Calculated properties

| crystal | symmetry | functional | mean atomic volume [A^3/atom] | experimental value |
|---|---|---|---|---|
| C6H6Cl2N2Pt | P21/c | r2SCAN+rVV10 | 11.8 | volume 12.42 Å³/atom (293 K, diffraction) |
| BaCu₂F₈ | C2, #5 | r2SCAN meta-GGA | 15.5 | - |
| LuHO | F-43m | r2SCAN meta-GGA | 11.3 | - |
| Pd5Si | Cm | r2SCAN meta-GGA | 14.6 | - |
| LiTlNpS₃ | Cmcm, #63 | r2SCAN meta-GGA | 24.5 | - |
| Ba12IrPd6 | R-3 | r2SCAN meta-GGA | 40.1 | - |
| V₅Mo₅Cr₂ | C2/m, #12 | r2SCAN meta-GGA | 13.9 | - |
| thortveitite-type Cu₂As₂O₇ | - | r2SCAN meta-GGA | 11.7 | Cu2As2O7 (C2/c): volume 12.40 Å³/atom (293 K, diffraction) |
| K₂YAcSe₄ | P2/m, #10 | r2SCAN+rVV10 | 31.3 | - |
| PrNdO₂Br₂ | P4mm, #99 | r2SCAN+rVV10 | 20.5 | - |
| MgRh₃ | Imm2, #44 | r2SCAN meta-GGA | 14.1 | - |
| C₁₃H₁₄N₂O₄ | P2₁, #4 | r2SCAN+rVV10 | 8.6 | - |
| AuInTe4 | C2/m | r2SCAN+rVV10 | 28.8 | - |
| Nb5Ga4 | P63/mcm | r2SCAN meta-GGA | 16.6 | volume 16.60 Å³/atom (diffraction) |
| NiPdCu₂ | Pmmn, #59 | r2SCAN meta-GGA | 12.2 | - |
| CoSn(PO₄)₂ | P2₁/m, #11 | r2SCAN+U | 11.9 | - |
| Ac₂SnO₂ | I4/mmm, #139 | r2SCAN+rVV10 | 25.9 | - |
| La₂Mg₄FeCu | Amm2, #38 | r2SCAN meta-GGA | 23.5 | - |
| Hf₄ZnC₂N | R3̄m, #166 | r2SCAN meta-GGA | 13.9 | - |
| BaPt₃Cu₂ | P6/mmm, #191 | r2SCAN meta-GGA | 18.0 | - |
| RbLaGe(CN₂)₄ | I4̄, #82 | r2SCAN meta-GGA | 16.9 | - |
| TiNi₁₅Al₄ | P4/mmm, #123 | r2SCAN meta-GGA | 11.0 | - |
| SrCu9Al4 | I4/mcm | r2SCAN meta-GGA | 14.4 | - |
| C4H6O2S4 | P-1 | r2SCAN+rVV10 | 12.6 | volume 13.15 Å³/atom (123 K, diffraction) |
| Th₅AsS₄ | Immm, #71 | r2SCAN meta-GGA | 24.2 | - |
| C₁₇H₁₉IN₂O | P1̄, #2 | r2SCAN+rVV10 | 9.5 | - |
| Ba₂Hg₃Sn | Cm, #8 | r2SCAN meta-GGA | 31.9 | - |
| Pb₂LaSbO₆ | R3̄, #148 | r2SCAN meta-GGA | 15.6 | - |
| Ce₃Cd₂As₆ | P1̄, #2 | r2SCAN meta-GGA | 24.2 | Ce3Cd2As6 (C2/m): volume 23.97 Å³/atom (293 K, diffraction) |
| Gd₃Si₆N₁₁ | P4bm, #100 | r2SCAN meta-GGA | 12.0 | - |
| SrSi | Pnma, #62 | r2SCAN meta-GGA | 27.6 | SrSi (Cmcm): volume 27.64 Å³/atom (diffraction) |
| Ag₂MgAlS₄ | I4̄, #82 | r2SCAN meta-GGA | 22.1 | - |